Computed values

Within PBEsol, WMo5N6 [C2/m] (+2% uniaxial strain along [001]) is found to have a mean atomic volume of 9.9 Å^3/atom.
Within r2SCAN, monoclinic Ta3CN2 [C2/m] (+0.5% uniaxial strain along [100]) is found to have a mean atomic volume of 10.9 Å^3/atom.
body-centered cubic Nb was studied in LDA, where its mean atomic volume equals 17.1 Å^3/atom. As measured, Nb (Im-3m) has a volume of 18.07 Å³/atom (diffraction).
Within PET-OMat-S (machine-learned potential), trigonal Hg2STe [P3m1] (+2% uniaxial strain along [0001]) is found to have a mean atomic volume of 32.2 Å^3/atom.
monoclinic In3AlN3P [Pm] was studied in PET-OMat-S (machine-learned potential), where its mean atomic volume equals 16.7 Å^3/atom.
In3GaP4 [P-43m] was studied in r2SCAN, where its mean atomic volume equals 24.3 Å^3/atom.
trigonal Ge3C [P3m1] was studied in GFN1-xTB (tight binding), where its mean atomic volume equals 18.4 Å^3/atom.
Within PBEsol, cubic MnSe (manganese selenide) [Fm-3m] (remark: not the ground state) is found to have a mean atomic volume of 17.9 Å^3/atom. Experimentally, it has a volume of 20.66 Å³/atom (diffraction).
Ga2AlPSb2 [P3m1] (+2.25% biaxial strain in the (0001) plane) was studied in r2SCAN, where its mean atomic volume equals 27.1 Å^3/atom.
Within PET-OMAD-S+D3(BJ) (machine-learned potential), trigonal ZrSnS3Se [P3m1] (at 3 GPa) is found to have a mean atomic volume of 20.3 Å^3/atom.
Within LDA, marcasite FeTe2 [Pnnm] is found to have a mean atomic volume of 20.5 Å^3/atom. Experiment gives it a volume of 21.44 Å³/atom (diffraction).
WMo3S6Te2 [Imm2] (-3% biaxial strain in the (010) plane) was studied in PET-OMAD-S+D3(BJ) (machine-learned potential), where its mean atomic volume equals 17.4 Å^3/atom.
Within LDA, Ge2Ga2Se5 [P-3m1] is found to have a mean atomic volume of 20.9 Å^3/atom.
Within MACE-MPA-0+D3(BJ) (machine-learned potential), In2AlGaS6 [Cm] is found to have a mean atomic volume of 20.7 Å^3/atom.
Within PBE, B2 WMo [Pm-3m] is found to have a mean atomic volume of 16.0 Å^3/atom.
trigonal HfTiWN3 (hafnium titanium tungsten nitride) [P3m1] was studied in PBE, where its mean atomic volume equals 10.5 Å^3/atom.
Within r2SCAN, GaB2As3 [P3m1] is found to have a mean atomic volume of 16.6 Å^3/atom.
tetragonal BaC2 [I4/mmm] was studied in PBE, where its mean atomic volume equals 23.3 Å^3/atom.
HfNbN2 [P4/mmm] was studied in PBE, where its mean atomic volume equals 11.2 Å^3/atom.
AuIn [P4/mmm] was studied in r2SCAN, where its mean atomic volume equals 20.8 Å^3/atom.
Within r2SCAN, wurtzite InN [P6_3mc] is found to have a mean atomic volume of 15.6 Å^3/atom. Experimentally, it has a volume of 15.39 Å³/atom (diffraction).
hexagonal Y2O3 (yttrium oxide) [P6/mmm] (started as P-62m) was studied in PBEsol, where its mean atomic volume equals 18.2 Å^3/atom. As measured, Y2O3 (Ia-3) has a volume of 14.87 Å³/atom (diffraction).
Within PBE+D3(BJ), hexagonal WPCl [P-6m2] is found to have a mean atomic volume of 16.9 Å^3/atom.
Within PBE, rhombohedral HfAuTeSe [R3m] (at 8 GPa) is found to have a mean atomic volume of 21.8 Å^3/atom.
Within r2SCAN, tetragonal Ba3GeO5 [I4/mcm] is found to have a mean atomic volume of 17.3 Å^3/atom.
hexagonal VSSe [P-6m2] (spins alternating (0001) planes) was studied in vdW-DF-cx, where its mean atomic volume equals 18.0 Å^3/atom.
Within PET-MAD-S 1.6 (machine-learned potential), tetragonal intermetallic Ca4InBi [P4mm] is found to have a mean atomic volume of 33.6 Å^3/atom.
W3MoSe6Te2 [P3m1] (+0.75% biaxial strain in the (0001) plane) was studied in MACE-MPA-0+D3(BJ) (machine-learned potential), where its mean atomic volume equals 21.8 Å^3/atom.
Within MACE-MPA-0 (machine-learned potential), monoclinic La2GeSiO7 [Cm] is found to have a mean atomic volume of 15.6 Å^3/atom.
rhombohedral Li4TaCo3O8 (lithium tantalum cobalt oxide) [R-3m] (-3% uniaxial strain along [0001]) was studied in CHGNet 0.3.0+D3(BJ) (machine-learned potential), where its mean atomic volume equals 9.0 Å^3/atom.
Within GFN1-xTB (tight binding), fluorite-type CoSi2 [Fm-3m] (+0.75% biaxial strain in the (001) plane) is found to have a mean atomic volume of 13.7 Å^3/atom. Experiment gives unstrained CoSi2 (Fm-3m) a volume of 12.87 Å³/atom (diffraction).
trigonal MgIn2H8 (magnesium indium hydride) [P-3m1] was studied in LDA, where its mean atomic volume equals 13.4 Å^3/atom.